| crystal | symmetry | system | expt. | method | remark | result |
|---|---|---|---|---|---|---|
| triclinic AgAlBr3F | No. 1 | - | - | DFT-PBEsol | - | volume per atom 29.5 A^3/atom |
| tetragonal La2NiO6Sn | No. 123 | under 1.5 GPa | - | DFT (LDA) | - | magnetic moment per atom 0.06 μB/atom |
| trigonal CoPtRu2Si5 | No. 156 | - | - | DFT-PBEsol | doubtful: it relaxed to a cell whose proportions differ from the given one's by over 8% | N(E) within ~0.2 eV of EF 0.552 states/eV per atom |
| trigonal Cd2H2O3 | No. 164 | - | - | rev-vdW-DF2 | - | incompressibility 55 GPa |
| Cu2CaGeS2Te2 | P1 | - | - | SevenNet-l3i5 (machine-learned potential) | - | Voigt–Reuss–Hill shear modulus 14.13 GPa; E_VRH 38.27 GPa; Poisson's ratio from the Hill-averaged bulk and shear moduli 0.354; longitudinal wave velocity of the polycrystalline aggregate 3.643 km s⁻¹; transverse wave speed cT in a polycrystalline solid 1.730 km s⁻¹; θD from the mean sound velocity 199.3 K |
| monoclinic AgHg2InS2Se2 | No. 7 | - | - | PET-OMat-S (machine-learned potential) | - | transverse wave speed cT in a polycrystalline solid 1.562 km s⁻¹; θD from the mean sound velocity 172.3 K |
| tetragonal Co2NiW | No. 119 | - | - | r2SCAN-L | - | N(E) within ~0.2 eV of EF 0.942 states/eV per atom; average band velocity magnitude at EF 2.102 10⁵ m/s; spin polarization near the Fermi level -37.72 %; highest spin moment of any atom 1.014 Bohr magnetons |
| tetragonal LuTaO4 (lutetium tantalate) | No. 141 | - | - | N12 | - | lowest photon energy hν with α ≥ 10 μm⁻¹ 5.508 eV; reflectance (589 nm) 12.57 %; refractive index at 589 nm 2.098; optical extinction coefficient at a wavelength of 589 nm 0.000; refractive index at 193 nm 2.685; optical extinction coefficient at a wavelength of 193 nm 1.200 |
| HfZrMoSe6 | P312 | - | - | rev-vdW-DF2 | - | magnetic moment per atom 0.14 μB/atom |
| orthorhombic S2SbSc4 | No. 63 | -4.5% biaxial strain in (001), no Poisson relaxation | - | HISS | - | calculated Eg 0.00 eV |
| tetragonal Cr4Ga | No. 87 | - | - | WC | - | N(E) within ~0.2 eV of EF 0.713 states/eV per atom |
| cubic AlFe2Re | No. 216 | - | - | DFT-r2SCAN | - | N(E) within ~0.2 eV of EF 0.950 states/eV per atom; average band velocity magnitude at EF 2.758 10⁵ m/s; spin polarization near the Fermi level 16.10 %; Voigt–Reuss–Hill shear modulus 59.89 GPa; E_VRH 162.7 GPa; elastic tensor component C11 218.8 GPa |
| tetragonal Cu2Se4SnSr | No. 121 | under 2 GPa | - | DFT-HSE06 | - | calculated Eg 0.82 eV |
| orthorhombic TiB (titanium monoboride) | No. 62 | - | - | PBEsol+DMFT | - | largest lasting magnetic moment of any d shell in the paramagnetic regime 0.120 Bohr magnetons; largest equal-time local magnetic moment of any d shell 1.575 Bohr magnetons; QP mass enhancement 1.144 |
| Hf3Pt2NiSi3 | Imm2 | - | - | TASK | - | direction-averaged hole mass mh (harmonic mean) 0.511 mₑ |
| monoclinic GeO8Ti2Zr | No. 8 | under 5 GPa | - | DFT-r2SCAN | - | a 10.51 angstrom; b-axis length 3.784 angstrom; c-axis lattice parameter 7.533 angstrom; density ρ 4.601 g/cm3; mean nearest-neighbor separation 1.902 angstrom; shortest O nearest-neighbour distance 1.856 angstrom |
| orthorhombic Hg2MgS5Zn2 | No. 20 | - | - | DFT (LDA) | doubtful: it includes the strain energy of another functional's geometry | heat of formation -0.78 eV/atom |
| tetragonal FeMn4Ni4Pt | No. 99 | - | - | DFT-HSE06 | - | magnetic moment per atom 2.32 μB/atom |
| trigonal MgSe2Te2Zn3 | No. 156 | - | - | DFT-PBEsol | - | heat of formation -0.58 eV/atom |
| In2HfBr2I4 | C2/m | - | - | HSE12s | - | calculated Eg 2.73 eV |
| orthorhombic Li2SSe2Si | No. 36 | - | - | vdW-DF2 | - | effective mass of electrons 0.71 mₑ |
| BaSrInVO6 | F-43m | - | - | TM | - | heat of formation -2.58 eV/atom |
| hexagonal tantalum disilicide | - | -1% strain applied along the [11-20] axis | unstrained TaSi2 (P6422): band gap = 0 eV (a metal, no gap) | DFT-HSE06 | - | calculated Eg 0.00 eV |
| tetragonal Ge3SSe3Sn | No. 107 | - | - | MACE-MPA-0 (machine-learned potential) | - | frequency of the lowest Γ-point optical mode (negative values denote imaginary frequencies) -120.7 cm⁻¹ |